Calculated properties

| Formula | Space group | expt. | Method | Volume per atom [Å³ per atom] |
|---|---|---|---|---|
| C6H2Cl3OTl | C2/c | volume 15.62 Å³/atom (100 K, diffraction) | r2SCAN+rVV10 | 15.0 |